F6MnW (No. 148) was studied in HSE12s, where its volume per atom equals 15.8 A^3/atom.
Ba4ISbTe2 (No. 139) was studied in MS-PBEl, where its calculated energy gap equals 1.03 eV.
Within PBEsol+U, O4Zn2Zr (No. 74) is found to have a volume per atom of 11.8 A^3/atom.
LaNi2Mg (R-3m) (on the lattice of LaNi2In) was studied in DFT-HSE06, where its calculated energy gap equals 0.00 eV.
silver tetrathiophosphate (No. 31) was studied in r2SCAN+D4, where its volume per atom equals 21.0 A^3/atom. As measured, it has a volume of 21.32 Å³/atom (diffraction).
Cs2PtS2 (No. 71) was studied in DFT-HSE06, where its lowest optical-branch frequency at the BZ center (negative for an imaginary mode) equals 43.54 1/cm.
Within DFT-r2SCAN, BeMg4SSe4 (No. 160) is found to have an εs of 7.4.
MgS4W (No. 13) was studied in DFT-PBEsol, where its enthalpy of formation equals -0.67 eV per atom.
Within PET-OMat-S (machine-learned potential), Mn3Ni2 (No. 123) (remark: doubtful: it relaxed to a cell whose proportions differ from the given one's by over 8%) is found to have an incompressibility of 124 GPa.
Within rSCAN, Hf2ZrPt (P4/mmm) is found to have a volume per atom of 20.0 A^3/atom.
Within r2SCAN+SOC, thallium(I) hexafluoroantimonate (No. 148) is found to have an electron band mass of 0.93 m_0.
Within DFT (LDA), Ge3SnTe4 (No. 160) is found to have a volume per atom of 26.8 A^3/atom.
Within DFT-r2SCAN, BaSr3Co2Pd2N2 (Fmmm) (+1% biaxial strain in the (010) plane) (remark: without LO-TO splitting) is found to have a highest Γ-point phonon frequency of 788 1/cm.
rhombohedral potassium niobium oxide was studied in DFT-r2SCAN, where its average κL at 300 K equals 9.325 W/mK, its lattice thermal conductivity κ⊥ (normal to c) at 300 K equals 9.507 W/mK, its lattice contribution to the c-axis thermal conductivity at 300 K equals 8.961 W/mK and its directionally averaged lattice thermal conductivity at 300 K without isotope scattering equals 9.381 W/mK. Experiment gives KNbO3 (orthorhombic, Amm2) a thermal conductivity of 4 W/(m K).
Within SevenNet-l3i5 (machine-learned potential), Heusler Co2MnSn (+3% uniaxial strain along [110]) (remark: without LO-TO splitting) is found to have a highest Γ-point phonon frequency of 213 1/cm.
Within WC, C2MoN4Nb4W (No. 8) (remark: doubtful: it includes the strain energy of another functional's geometry) is found to have an energy relative to the composition-weighted average of Nb2WCN2 and Nb2MoCN2 in their Amm2 forms of -1.192 meV atom⁻¹.
Within PBEsol+D3(BJ), AgGa2LiSe4 (No. 82) (remark: doubtful: it includes the strain energy of another functional's geometry) is found to have an enthalpy of formation of -0.59 eV per atom.
V3W2 (No. 69) was studied in DFT-HSE06, where its DOS within ~0.2 eV of EF equals 0.754 states/eV per atom.
N6Nb5Ti (No. 189) was studied in DFT-PBEsol, where its lowest optical-branch frequency at the BZ center (negative for an imaginary mode) equals 172.0 1/cm, its ab-plane electron-phonon resistivity at 300 K equals 31.38 μΩ-cm, its c-axis electron-phonon resistivity at 300 K equals 17.04 μΩ-cm, its electron-phonon interaction constant lambda equals 0.290 and its electron MFP at 300 K equals 7.746 nm.
As3BGaIn (No. 8) was studied in DFT-HSE06, where its calculated smallest valence-to-conduction band gap at the same k-point equals 0.971 eV and its direction-averaged hole mass mh (harmonic mean) equals 0.136 m_0.
Within DFT-PBEsol, O4SbSc (No. 65) (-3% biaxial strain in the (010) plane) is found to have a volume per atom of 11.3 A^3/atom.
Within DFT-r2SCAN, Ga3AlAsP3 (Pmm2) is found to have an enthalpy of formation of -0.55 eV per atom.
In4NP3 (No. 160) (+3% biaxial strain in the (0001) plane) was studied in BEEF-vdW (remark: doubtful: the average over energy may be far from the value at the Fermi level itself, and can even change the other way), where its DOS within ~0.2 eV of EF equals 0.056 states/eV per atom.
Cd3HgS3Te (No. 160) was studied in LC-ωPBE, where its volume per atom equals 26.6 A^3/atom.
Within DFT-HSE06, HKO (No. 36) is found to have a calculated smallest valence-to-conduction band gap at the same k-point of 5.623 eV.
Within SevenNet-0 (machine-learned potential), CoPt8 (I4/mmm) (+1.5% biaxial strain in the (001) plane) is found to have a volume per atom of 15.4 A^3/atom.
Within DFT (LDA), Pb3O4 (Pbam) is found to have a calculated energy gap of 0.68 eV. When Pb3O4 (red lead, P42/mbc) is measured, the band gap is 2.14 eV.
B4HfZr (No. 51) (2 + 2 superlattice) was studied in BEEF-vdW, where its enthalpy of formation equals -1.02 eV per atom.
calcium monoaluminate (No. 11) (+1.6% biaxial strain in the (001) plane) was studied in DFT-PBEsol, where its lowest optical-branch frequency at the BZ center (negative for an imaginary mode) equals 140.1 1/cm.
Within DFT-PBEsol, Al2RuW (No. 139) is found to have an incompressibility of 207 GPa.
Within SCAN+rVV10, AuNiTi2 (No. 99) (+2.4% biaxial strain in the (100) plane) is found to have a DOS within ~0.2 eV of EF of 0.758 states/eV per atom and an average Fermi velocity of 2.908 10⁵ m/s.
BiBrCa4Te2 (No. 139) (at 1 GPa) was studied in DFT-HSE06, where its lowest optical-branch frequency at the BZ center (negative for an imaginary mode) equals 50.86 1/cm.